{"compound": "MgZnO₂", "space_group": "R3m", "method": "HSE06@PBE", "calculated band-gap energy [eV]": 3.3, "measured": "Mg0.5Zn0.5O (alloy): band gap 4.5 eV (film)"}
{"compound": "InGaSeTe", "space_group": "P-6m2", "method": "AM05", "calculated band-gap energy [eV]": 0.0}
{"compound": "Ba₂AlTaO₆", "space_group": "Fm3̄m", "system": "started as R-3", "method": "PBEsol", "calculated band-gap energy [eV]": 3.7}
{"compound": "Al4As3Sb", "space_group": "Cm", "system": "-0.5% biaxial strain in the (010) plane", "method": "HSE06@PBE", "calculated band-gap energy [eV]": 1.7}
{"compound": "quartz-type AlAsO₄", "system": "+1% biaxial strain in the (0001) plane", "method": "WC", "calculated band-gap energy [eV]": 3.6}
{"compound": "Y₂ScAlN₄", "space_group": "R3̄m", "method": "HSE06", "calculated band-gap energy [eV]": 1.3}
{"compound": "Ga₂AlP₃", "space_group": "P3m1", "method": "HSE06@PBE", "calculated band-gap energy [eV]": 2.2}
{"compound": "Al3GaN4", "space_group": "P3m1", "method": "HSE06@PBE", "calculated band-gap energy [eV]": 4.5, "measured": "Al0.75Ga0.25N (alloy, wurtzite, P63mc): band gap 5.25 eV (film, 300 K, deep-UV photoluminescence)"}
{"compound": "K2TaNbO6", "space_group": "Fm-3m", "system": "at 7.5 GPa", "method": "GW (G0W0@PBE)", "calculated band-gap energy [eV]": 3.1, "measured": "KTa0.5Nb0.5O3 (alloy) at ambient pressure: band gap 3.6 eV"}
{"compound": "TaNbAsP", "space_group": "Imm2", "system": "-3% biaxial strain in the (001) plane", "method": "LDA", "calculated band-gap energy [eV]": 0.0}
{"compound": "Li₂Nb₂O₃Se₃", "space_group": "R3", "system": "on the lattice of Li2Nb2O3S3", "method": "PBEsol", "calculated band-gap energy [eV]": 0.0}
{"compound": "MoTe₂", "system": "freestanding sheet", "method": "MS2", "calculated band-gap energy [eV]": 1.2}
{"compound": "GaAl3O6", "space_group": "R3", "system": "-0.75% biaxial strain in the (0001) plane", "method": "PBEsol", "calculated band-gap energy [eV]": 5.3, "measured": "GaAl3O6 (alloy, R-3c): band gap 7.88 eV (film, XPS energy-loss onset)"}
{"compound": "BaPbSn2O6", "space_group": "P4/mmm", "method": "PBE0@PBE", "calculated band-gap energy [eV]": 3.1}
{"compound": "Cu₂CoAl", "space_group": "P3̄m1", "system": "+1.5% uniaxial strain along [0001], other dimensions held", "method": "PBEsol", "calculated band-gap energy [eV]": 0.0}
{"compound": "Ti2SnMoS8", "space_group": "P3m1", "method": "PBE+D3(BJ)", "calculated band-gap energy [eV]": 0.0}